formula; symmetry; system; theory; remark; computed band gap [eV]; experiment
Sr3Sn2O7; Cmcm; -; PBE0@PBE; -; 4.75; -
BC2N; No. 25; -; HSE; -; 2.77; BC2N (phase not stated): band gap 2.0 eV
hafnium orthosilicate; No. 51; -; PBE0@PBE; -; 6.69; HfSiO4 (amorphous): band gap 6.0 eV
ScLuTa2O8; No. 44; -; HSE; -; 4.67; -
ordered Sc0.75Al0.25N; No. 166; uniaxially strained by -1.5% along [11-20], zero transverse strain; LDA; doubtful: the gap is so narrow that the bands may be crossed or inverted; 0.04; -
ordered W0.25Mo0.75S2; No. 187; -; PBE0@PBE; -; 1.92; -
MgCdZnO3; Cm; +1% biaxial strain in the (001) plane; r²SCAN; -; 1.25; -
sulvanite-type copper tantalum selenide; No. 215; uniaxially strained by -1.5% along [111], zero transverse strain; GGA-PBE; -; 1.59; unstrained Cu3TaSe4 (P-43m): optical gap 2.35 eV (at an unstated temperature, by optical absorption)
ZrSn3S8; No. 166; -0.8% [0001] uniaxial strain; HSE03; -; 1.33; -
strontium titanium oxide; No. 160; -; HSE03; -; 3.07; SrTiO3 (Pm-3m): band gap 3.2 eV (298 K)
ordered Mg0.5Cd0.25Zn0.25S; No. 6; lattice parameters set to Mg2CdZnSe4 values; HSE06@PBE; -; 2.62; -
cubic BZO; No. 221; -1.6% [110] uniaxial strain; HSE06@PBE; -; 4.95; unstrained BaZrO3 (Pm-3m): band gap 4.97 eV (powder, 295 K, diffuse reflectance)